When a 2D sheet of cobaltous bromide (CoBr2) in No. 164 (1 layer) is calculated with HSE12, the calculated energy band gap is 4.27 eV. In experiments on CoBr2 (P-3m1), the band gap is 3.0 eV (film, 1 layer, scanning tunnelling spectroscopy).

When the (010) surface of Mg2ScSn3 in Cmmm (14.3 Å film) is calculated with HSE06, the calculated energy band gap is 0.00 eV.

When Ir5Pt(100) surface in No. 65 (3.8 Å film) is calculated with PBEsol, the near-Fermi-level density of states (DOS, window half-width ≈ 0.2 eV) is 1.762 states/eV per atom.

We ran HSE06 on Sb substituting for Se (next to 2 Hg and 2 Zn) in HgZn2SSe2 in Cm (1 in 12) (remark: doubtful: a missing or small moment may come from starting with too little spin, or none) and found that its calculated widest band gap in the vicinity of the Fermi level is 0.720 eV, its total spin magnetic moment of the cell is 0.000 μB and its largest on-site spin moment is 0.000 μB.

When La(Ga)^× (5-fold site) in La2Pt4ZnGa3 in No. 115 (30-atom cell) is calculated with PBEsol, the near-Fermi-level density of states (DOS, window half-width ≈ 0.4 eV) is 0.601 states/eV per atom.

When Sr(Cd) in chalcopyrite cadmium germanium diarsenide (1 in 8) is calculated with r2SCAN, the substitution energy is -0.65 eV.

We ran PBEsol on Al3BN2P2(11-20) surface in No. 156 (4.9 Å film) and found that its specific surface energy is 0.98 J/m².

When Zr substituting for Nb (site 1 of 3) in Nb3V2C2N3 in P3m1 (1 in 12) is calculated with HSE06, the substitution energy is 0.72 eV.